Simulation summary

Crystal	Space group	System	Theory	Formation enthalpy [eV/atom]	lab value
tetragonal La₈Sc₃Al₄HfO₂₄	No. 83	-	DFT (r2SCAN)	-3.65	-
orthorhombic LaSiN₂	No. 64	-	DFT (r2SCAN)	-1.25	-
jervisite (NaScSi₂O₆)	-	-	DFT (r2SCAN)	-3.16	-
Ti4Au4C3	P-3m1	-	DFT (r2SCAN)	-0.67	-
CaCd3S4	Pmn21	-	r2SCAN+rVV10	-1.12	-
tetragonal TiFe₅Si₂	No. 123	-	DFT (r2SCAN)	-0.30	-
orthorhombic In₃Al₃SiS₈	No. 16	-	DFT (PBEsol)	-0.75	-
orthorhombic V₄₈Ga₁₅BC₁₆	No. 25	-	DFT (r2SCAN)	-0.49	-
orthorhombic Zr₄O₅N₂	No. 38	-	DFT (r2SCAN)	-3.03	-
Ta12HgGa3SnC8	P3m1	-	DFT (r2SCAN)	-0.57	-
V3Ni10Si	C2/m	-	r2SCANh	-0.23	-
orthorhombic Cd₂O(CO₃)	No. 62	-	hybrid DFT (HSE06)	-1.26	-
trigonal Zn₃BeTe₄	No. 156	-	r2SCAN+rVV10	-0.49	-
Sc2SnO2	I4/mmm	-	DFT (r2SCAN)	-2.68	-
orthorhombic SrZn₁₅SeS₁₅	No. 31	-	r2SCANh	-1.08	-
tetragonal HgCd₂ZnTe₄	No. 115	-	r2SCAN+rVV10	-0.42	-
orthorhombic CsLiO	No. 64	-	r2SCAN+rVV10	-1.57	-
orthorhombic Y₅Ge₆	No. 65	-	DFT (r2SCAN)	-0.86	-
Ba4Mn4MoO3(PO4)(P2O7)3	P1	-	r2SCAN+U	-2.72	-
triclinic CrV₅F₂₄	No. 2	-	r2SCAN+rVV10	-3.06	-
La3IrO6	Ia-3	-	hybrid DFT (HSE06)	-2.64	-
rhombohedral InCrO₃	No. 148	-	DFT (r2SCAN)	-2.09	-
orthorhombic lead(II,IV) oxide	-	-	DFT (PBEsol)	-1.05	Pb3O4 (P42/mbc): formation enthalpy -718.6 kJ/mol (298 K, Kubaschewski thermochemical tables)
monoclinic lanthanum orthophosphate	-	-	hybrid DFT (HSE06)	-3.19	formation enthalpy -1994 kJ/mol, or -3.445 eV/atom (powder, 298 K, oxide melt solution calorimetry)
monoclinic NiMnO₃	No. 12	-	r2SCAN+U	-1.57	-
tetragonal LiCu₂AsS₄	No. 82	-	HSEsol	-0.52	-
tetragonal MgNi₂O₃	No. 123	-	r2SCAN+U	-1.85	-
monoclinic Sb₂Si₂O₇	No. 12	-	DFT (r2SCAN)	-2.15	-
trigonal RbBa₃V₂ReO₁₂	No. 164	-	DFT (r2SCAN)	-2.77	-
monoclinic Sr₂CoMnSi₂O₁₀	No. 4	-	DFT (r2SCAN)	-2.53	-
triclinic Cs₂MgS₃	No. 2	spin-paired calculation	r2SCAN+rVV10	-1.31	-
monoclinic In₅O₅(OH)Cl₄	No. 11	-	optB86b-vdW	-1.50	-